First-principles data

PET-OMat-S (machine-learned potential) gives TiNiSi4 (space group F222, No. 22) a cell volume per atom of 13 Å³/atom.

GFN1-xTB (tight binding) predicts that rock-salt AgBr (space group Fm-3m) (at 1 GPa) has a cell volume per atom of 25 Å³/atom. When AgBr (Fm-3m) at ambient pressure is measured, the volume is 24.07 Å³/atom (diffraction).

r²SCAN predicts that TlIn3SbBi3 (space group Amm2, No. 38) has a cell volume per atom of 31 Å³/atom.

PBE gives LaYRu4As4 (space group C2/m, No. 12) a cell volume per atom of 18 Å³/atom.